Relaxed structures from a DFT study of α-Ga2O3 (R-3c) with Al on 3.12% of the Ga sites (1.3×10²¹ cm⁻³); periodic array of neutral dopants, at the undoped r2SCAN lattice

They can include metastable forms, forms that only their symmetry keeps from distorting, and reference structures, such as a clean host or a free molecule. Many lattices were held, and may come from another functional.

A doped cell (1 Al, 31 Ga and 48 O atoms), relaxed in r2SCAN on the undoped crystal's lattice:
80
Lattice="4.9855 8.6352 0 4.9855 -8.6352 0 -4.9855 -2.8784 -8.9624" pbc="T T T"
Ga 0.002 -8.636 -8.667
Ga -2.49 -4.318 -8.667
Ga 2.495 -4.318 -8.666
Ga 0.002 0 -8.655
O 3.479 -5.763 -7.852
O -1.732 -2.743 -7.852
O 3.244 -0.132 -7.852
O 0.984 -10.073 -7.84
O 0.758 -7.067 -7.844
O -1.511 -5.758 -7.843
O 0.758 -4.447 -7.843
O 3.248 -2.749 -7.839
O 0.979 -1.443 -7.844
O -1.736 -0.126 -7.845
O 0.762 1.567 -7.844
O 0.76 4.185 -7.84
Ga 2.496 -7.193 -7.012
Ga -0.003 -2.88 -7.011
Ga 4.987 -2.88 -7.018
Ga 2.498 1.435 -7.012
Ga 0.002 -5.757 -6.427
Ga -2.493 -1.437 -6.421
Ga 2.493 -1.443 -6.422
Ga 0.006 2.878 -6.422
O 1.733 -8.501 -5.591
O 1.74 -5.887 -5.607
O -0.755 -4.187 -5.606
O 4.231 -4.19 -5.601
O 1.512 -2.886 -5.59
O -0.757 -1.57 -5.601
O 4.231 -1.569 -5.6
O 1.739 0.128 -5.6
O -0.979 1.44 -5.602
O 4.006 1.437 -5.608
O 1.746 2.749 -5.591
O 1.515 5.755 -5.6
Ga 2.493 -4.326 -4.771
Ga 0 -0.002 -4.777
Ga 4.981 0.006 -4.77
Ga 2.503 4.318 -4.769
Ga 2.47 -7.193 -4.171
Ga 0.011 -2.903 -4.169
Ga 4.988 -2.879 -4.187
Ga 2.509 1.457 -4.171
O 3.47 -8.63 -3.359
O 3.252 -5.628 -3.363
O 5.977 -4.322 -3.363
O 3.243 -3.015 -3.363
O 0.754 -1.318 -3.358
O 5.742 -1.3 -3.363
O 3.474 -0.003 -3.363
O 0.765 1.31 -3.358
O 3.25 5.628 -3.362
O 0.944 -4.377 -3.339
O 5.712 1.371 -3.341
O 3.32 3.003 -3.341
Ga 4.988 -5.757 -2.536
Ga 2.494 -1.442 -2.536
Ga 7.479 -1.44 -2.536
Al 4.987 2.876 -2.478
Ga 2.481 -4.328 -1.951
Ga 4.986 0.015 -1.951
Ga 0.002 0 -1.944
Ga 2.508 4.311 -1.949
O 4.232 1.603 -1.154
O 6.468 2.861 -1.153
O 4.26 4.169 -1.152
O 4.229 -7.067 -1.12
O 4.225 -4.449 -1.125
O 1.738 -2.753 -1.122
O 6.728 -2.754 -1.124
O 4.009 -1.434 -1.124
O 1.741 -0.129 -1.121
O 6.721 -0.128 -1.122
O 1.517 2.879 -1.123
O 4.007 7.194 -1.12
Ga 4.986 -2.88 -0.3
Ga 2.502 1.441 -0.301
Ga 7.474 1.443 -0.3
Ga 4.986 5.749 -0.3
